Simulation summary

## LaRu2Ge2 in I4/mmm, (100) surface, 4.3 Å film
HSE06 results
mean density of states in a window of roughly ±0.2 eV centred on E_F: 0.782 states/eV per atom

## Ca2SrTe3 in Immm
vdW-DF3-opt2 results
atomic volume: 33.1 Å³ per atom

## TaZr7C4N4 in Pm, Bi substituting for Zr (BiZr) (site 3 of 7), 1 in 21
PBEsol results
mean density of states in a window of roughly ±0.4 eV centred on E_F: 0.313 states/eV per atom

## C15 Co2Ta, Al substituting for Co (AlCo), 1 in 16
r²SCAN results
mean density of states in a window of roughly ±0.4 eV centred on E_F: 1.019 states/eV per atom
degree of spin polarisation around E_F: 5.05 %
net magnetic moment of the simulation cell (spin only): 23.01 μB
largest single-site spin moment (m_max): 1.493 μB

## ZnPt3Ti2 in C2/m
r2SCAN+rVV10 results
magnetic moment: 0.14 μ_B/atom

## MoW2Nb in Immm
r²SCAN results
Debye temperature (elastic): 384.3 K

## Ti3La4O12 in R-3, S substituting for O (SO) (4-fold site), 1 in 24
r²SCAN results
calculated maximum bandgap in the neighbourhood of the Fermi energy: 2.306 eV
calculated energy gap between occupied and unoccupied states: 2.306 eV
experiment: undoped Ti3La4O12 (R-3): band gap 3.95 eV (powder, diffuse reflectance onset)

## Cs3CdH5 in I4/mcm
r²SCAN results
a-axis length: 8.377 Å
lattice constant c: 12.70 Å
experiment: a = 8.424, c = 12.592 Å